DFT results

At the PET-MAD-S 1.6 (machine-learned potential) level, tetragonal Ca2MgAg4Ga3 (P-4m2) shows a volume of 20.9 Å³ per atom.

When Bi2Se2Te (R-3m) is measured, the volume is 29.43 Å³/atom (diffraction). According to r²SCAN+D3(BJ), monoclinic Bi2Se2Te (Pm) has a volume of 31.1 Å³ per atom.

At the PET-OMAD-S (machine-learned potential) level, tetragonal HfTaZr2Ge2 (P4mm) shows a volume of 18.4 Å³ per atom.

According to SevenNet-0 (machine-learned potential), monoclinic ordered LiGaS1.5Te0.5 (C2) has a volume of 22.6 Å³ per atom.

According to LDA, tetragonal LaVS4 (I4_1/a) has a volume of 22.2 Å³ per atom.

Measurements on C10H8N2S (P-1) at ambient pressure find a volume of 10.49 Å³/atom (120 K, diffraction). At the r²SCAN+D3(BJ) level, triclinic C10H8N2S (P-1) (at 1.5 GPa) shows a volume of 9.2 Å³ per atom.

According to TM, tetragonal ScAuAg (P4/mmm) has a volume of 18.1 Å³ per atom.

According to r²SCAN+rVV10, rhombohedral Sn2Zn5S7 (R3m) has a volume of 22.1 Å³ per atom.

At the r2SCAN level, BaRu2SiP (I4mm) shows a volume of 20.2 Å³ per atom.

At the r²SCAN-L level, cubic ZnScPdNi (F-43m) shows a volume of 14.9 Å³ per atom.

According to r2SCAN, monoclinic Zr2FeSi2 (C2/m) has a volume of 16.0 Å³ per atom.

At the SCAN+rVV10 level, Zn4SSe2Te (I-42m) shows a volume of 22.8 Å³ per atom.